{"compound": "nickel palladium antimonide (Ni₂Pd₇Sb)", "space_group": "P4/nmm", "system": "(100) surface", "method": "r2SCAN meta-GGA", "γ_surf [J m-2]": 1.52}
{"compound": "GaGe14Bi", "space_group": "F-43m", "system": "(100) surface", "method": "r2SCAN meta-GGA", "γ_surf [J m-2]": 0.90}
{"compound": "boron nitride (BN)", "space_group": "P6₃mc", "method": "HSE06+D3", "calculated minimum direct band gap [eV]": 9.22, "D_calc [g/cm³]": 3.59, "ΔE vs. competing phases [meV per atom]": 8, "experimental value": "BN (amorphous): density = 2.28 g/cm³; BN (hexagonal (h-BN), P63/mmc): smallest direct gap = 6.45 eV (film, doped, 300 K, photocurrent excitation spectroscopy)"}
{"compound": "tungsten molybdenum oxide (WMo₃O₈)", "space_group": "C2/m", "method": "r²SCAN+U", "cell volume per atom [Å^3/atom]": 11.8}
{"compound": "B₃AsP₂", "space_group": "Imm2", "method": "r²SCAN+rVV10", "magnetic moment [Bohr magnetons per atom]": 0.00}
{"compound": "magnesium chromium fluoride (MgCrF₇)", "space_group": "Imma", "method": "r²SCAN+U", "remark": "the magnetic order is undecided", "maximum local magnetic moment [Bohr magnetons]": 0.86, "spontaneous magnetization [T]": 0.09, "ferromagnetic stabilization energy relative to the lowest competing magnetic order [meV per magnetic atom]": 0.0}
{"compound": "willemite-II Si3N4", "space_group": "I-43d", "system": "compare: structure", "method": "LDA against the same structure relaxed again", "LDA energy relative to the lower-energy structure reported for its trial [meV per atom]": 79}
{"compound": "Pt₈ReO₄(PO₄)(SO₄)₆", "space_group": "P-4", "method": "r2SCAN meta-GGA", "cell volume per atom [Å^3/atom]": 14.0}